Formula & Space group & System & Method & Remark & Result & measured \\
\hline
Pt & Fm-3m & +0.75% biaxial strain in the (111) plane & PET-OMAD-S (machine-learned potential) & - & average volume per atom 15.1 Å3/atom & unstrained Pt (Fm-3m): volume = 15.08 Å³/atom (diffraction) \\
1T-ZrSe2 & P-3m1 & - & rVV10 & - & highest Γ-point phonon frequency of the simulation cell 242.1 cm-1 & - \\
CdZnSSe & P3m1, No. 156 & -2.4% biaxial strain in the (0001) plane & Stillinger-Weber (force field) & without LO-TO splitting & highest optical phonon frequency at Γ 435 cm-1 & - \\
Ba3InO & Pm-3m, No. 221 & +3% biaxial strain in the (001) plane & DFT (r2SCAN) & - & mass per unit volume 5.236 g/cm3; ⟨d_NN⟩ 2.984 angstrom; shortest O nearest-neighbour distance 2.676 angstrom; longest O–neighbour distance in the first coordination sphere 2.836 angstrom; ε_⊥ (normal to the (001) plane) -2.806 % & - \\
Ni4LiCu & P2/m & - & mBEEF & - & density of states within about 0.4 eV of the Fermi energy 0.623 states/eV per atom; spin polarization around the Fermi energy -51.90 %; largest on-site spin moment 0.734 μ_B & - \\
BaCaS2 & R-3m & - & DFT-PBEsol & doubtful & average κ_L at 300 K 4.355 W/mK; in-plane (⊥ c) lattice thermal conductivity at 300 K 4.556 W/mK; κ_ph ∥ c at 300 K 3.952 W/mK; isotropic average of the lattice thermal conductivity tensor at 300 K in the absence of isotopic disorder 4.404 W/mK & - \\
Sr3SnSe4 & Pm-3m, No. 221 & - & DFT-PBEsol & - & electron effective mass 0.10 mₑ & - \\
Nb2CSb MAX phase & - & - & DFT-PBEsol & - & formation energy -0.50 eV atom⁻¹ & - \\
La2PdIrAl4 & Amm2, No. 38 & - & DFT-PBEsol & without LO-TO splitting & highest optical phonon frequency at Γ 337 cm-1 & - \\
TiNi2Sn & Fm-3m & - & optB88-vdW & - & density of states within about 0.2 eV of the Fermi energy 0.677 states/eV per atom; avg. Fermi velocity v_F 3.125 10⁵ m/s & - \\
pentacopper silicide (Cu5Si) & P-62m, No. 189 & -3% uniaxial strain along [11-20], other dimensions held & DFT (r2SCAN) & - & density of states within about 0.2 eV of the Fermi energy 0.281 states/eV per atom; E_strain 8.076 meV/atom; σ (uniaxial, tension positive) -7.570 GPa & - \\
ordered Cd0.5Zn0.5S & Pmc21, No. 26 & - & evGW@r²SCAN & - & theoretical E_g 3.11 eV & - \\